Ca3TeO6 (calcium orthotellurate) in P2_1/c by a hybrid's calculation of manganese's light (HSE06 ΔSCF on r2SCAN+U's structure, scaled to measurement) => Mn²⁺ photoluminescence (PL) energy 2.201 eV